Fe₅Sn (C2/m, monoclinic), no spin; r2SCAN; D_calc: 9.495 g cm⁻³; nearest-neighbor distance averaged over all atoms: 2.370 Å
Sr2CaCl6 (Immm); HSE06+D3; D_calc: 2.914 g cm⁻³; nearest-neighbor distance averaged over all atoms: 2.937 Å; unit-cell edge length a: 4.875 Å; lattice parameter b: 6.883 Å; cell parameter along the c axis: 14.54 Å; average nearest-neighbor distance at the 3-coordinate Cl site: 2.968 Å
Pb₃Sn₂HgTe₆ (C2/m, monoclinic); PBEsol; D_calc: 8.020 g cm⁻³; nearest-neighbor distance averaged over all atoms: 3.118 Å; unit-cell edge length a: 19.59 Å; lattice parameter b: 4.470 Å; cell parameter along the c axis: 8.865 Å; cell angle beta (conventional cell): 103.2 degrees
ordered In₀.₅Al₀.₅P (P3m1, trigonal); HSE06; D_calc: 3.690 g cm⁻³; nearest-neighbor distance averaged over all atoms: 2.414 Å; unit-cell edge length a: 4.006 Å; cell parameter along the c axis: 6.597 Å; average nearest-neighbor distance at the 4-coordinate P site: 2.462 Å
Mo2Nb2CN (P3m1); r2SCAN; D_calc: 8.489 g cm⁻³; nearest-neighbor distance averaged over all atoms: 2.139 Å; unit-cell edge length a: 3.103 Å; cell parameter along the c axis: 9.469 Å; average nearest-neighbor distance at the 3-coordinate Mo site: 2.130 Å
TiFe₂AlO₆ (P4/mmm, tetragonal); r2SCAN; D_calc: 4.604 g cm⁻³; nearest-neighbor distance averaged over all atoms: 2.005 Å; unit-cell edge length a: 5.232 Å; cell parameter along the c axis: 3.723 Å; average nearest-neighbor distance at the 12-coordinate Ti site: 2.614 Å
NiV₂S₄ (C2/m, monoclinic); PBEsol; D_calc: 4.880 g cm⁻³; nearest-neighbor distance averaged over all atoms: 2.296 Å; unit-cell edge length a: 11.94 Å; lattice parameter b: 3.176 Å; cell parameter along the c axis: 5.757 Å; cell angle beta (conventional cell): 115.8 degrees
PuSn (Fm3̄m, cubic); PBEsol (remark: not the ground state); D_calc: 10.27 g cm⁻³; nearest-neighbor distance averaged over all atoms: 3.084 Å; unit-cell edge length a: 6.168 Å; average nearest-neighbor distance at the 6-coordinate Sn site: 3.084 Å
CaYPd2Sn2 (P-3m1); r2SCAN; D_calc: 7.015 g cm⁻³; nearest-neighbor distance averaged over all atoms: 2.887 Å; unit-cell edge length a: 4.706 Å; cell parameter along the c axis: 7.149 Å; average nearest-neighbor distance at the 3-coordinate Pd site: 2.721 Å
TlSe-type In₀.₅Ga₀.₅Se, started as I4cm; r2SCAN; D_calc: 5.510 g cm⁻³; nearest-neighbor distance averaged over all atoms: 2.572 Å; unit-cell edge length a: 8.232 Å; cell parameter along the c axis: 6.091 Å; smallest separation between any gallium atom and another atom: 2.414 Å; vs experiment: a = 8.051, c = 6.317 Å (X-ray diffraction)
HoY2O4I (P4/mmm); PBEsol; D_calc: 6.351 g cm⁻³; nearest-neighbor distance averaged over all atoms: 2.360 Å; unit-cell edge length a: 3.910 Å; cell parameter along the c axis: 9.126 Å; average nearest-neighbor distance at the 4-coordinate Y site: 2.150 Å
Pd6In2BiSb (P-6m2); r2SCAN; D_calc: 10.26 g cm⁻³; nearest-neighbor distance averaged over all atoms: 2.687 Å; unit-cell edge length a: 4.483 Å; cell parameter along the c axis: 11.16 Å; average nearest-neighbor distance at the 11-coordinate Pd site: 2.885 Å
PdGaCl6 (P-1); r2SCAN; D_calc: 3.739 g cm⁻³; nearest-neighbor distance averaged over all atoms: 2.326 Å; unit-cell edge length a: 5.964 Å; lattice parameter b: 5.992 Å; cell parameter along the c axis: 6.420 Å; mean first-shell distance ⟨R⟩ for the Cl site: 2.374 Å
NiAs-type ZrTe (P6₃/mmc, hexagonal); r2SCAN; D_calc: 7.530 g cm⁻³; nearest-neighbor distance averaged over all atoms: 2.931 Å; unit-cell edge length a: 3.763 Å; cell parameter along the c axis: 7.872 Å; average nearest-neighbor distance at the 6-coordinate Zr site: 2.931 Å; vs experiment: a = 3.953, c = 6.647 Å (diffraction)
VFeCo₆ (P6̄m2, hexagonal); PBEsol (remark: doubtful); D_calc: 9.073 g cm⁻³; nearest-neighbor distance averaged over all atoms: 2.443 Å; unit-cell edge length a: 4.942 Å; cell parameter along the c axis: 3.984 Å; average nearest-neighbor distance at the 12-coordinate Fe site: 2.460 Å
Mg₂ZnAl₂ (P2/m, monoclinic); PBEsol; D_calc: 3.071 g cm⁻³; nearest-neighbor distance averaged over all atoms: 2.779 Å; average nearest-neighbor distance at the 12-coordinate Zn site: 2.992 Å
SrAl6Zn4 (P-6m2); r2SCAN; D_calc: 4.328 g cm⁻³; nearest-neighbor distance averaged over all atoms: 2.664 Å; unit-cell edge length a: 7.378 Å; cell parameter along the c axis: 4.159 Å; mean first-shell distance ⟨R⟩ for the Al site: 2.891 Å
C₂H₄N₂S₂ (P2₁/c, monoclinic); r2SCAN+D3(BJ); D_calc: 1.644 g cm⁻³; nearest-neighbor distance averaged over all atoms: 1.178 Å; cell angle beta (conventional cell): 106.1 degrees; minimum first-shell distance around N: 1.030 Å; longest center-to-vertex distance in the N coordination polyhedron: 1.030 Å
ZnPb₄S₄Se (R3m, rhombohedral); HSE06; D_calc: 7.223 g cm⁻³; nearest-neighbor distance averaged over all atoms: 2.788 Å; unit-cell edge length a: 4.111 Å; cell parameter along the c axis: 51.90 Å; average nearest-neighbor distance at the 6-coordinate Zn site: 2.756 Å
Cd₅Ir₆Al (Immm, orthorhombic); r2SCAN; D_calc: 15.02 g cm⁻³; nearest-neighbor distance averaged over all atoms: 2.651 Å; unit-cell edge length a: 4.452 Å; lattice parameter b: 6.474 Å; cell parameter along the c axis: 13.37 Å; mean first-shell distance ⟨R⟩ for the Cd site: 2.903 Å
Sn2C11Si (R3m); r2SCAN; D_calc: 5.237 g cm⁻³; nearest-neighbor distance averaged over all atoms: 1.687 Å; unit-cell edge length a: 2.723 Å; cell parameter along the c axis: 58.92 Å; average nearest-neighbor distance at the 4-coordinate C site: 1.671 Å
TaAlCo4Mo2 (P-4m2); r2SCAN; D_calc: 10.31 g cm⁻³; nearest-neighbor distance averaged over all atoms: 2.537 Å; unit-cell edge length a: 4.182 Å; cell parameter along the c axis: 5.852 Å; average nearest-neighbor distance at the 8-coordinate Al site: 2.534 Å
SrPd3Ge (Imma); r2SCAN; D_calc: 7.656 g cm⁻³; nearest-neighbor distance averaged over all atoms: 2.606 Å; unit-cell edge length a: 5.652 Å; lattice parameter b: 9.099 Å; cell parameter along the c axis: 8.089 Å; average nearest-neighbor distance at the 15-coordinate Sr site: 3.415 Å
Sc5Fe4Cu (P4/mmm); PBEsol; D_calc: 5.666 g cm⁻³; nearest-neighbor distance averaged over all atoms: 2.660 Å; unit-cell edge length a: 3.100 Å; cell parameter along the c axis: 15.60 Å; mean first-shell distance ⟨R⟩ for the Sc site: 2.796 Å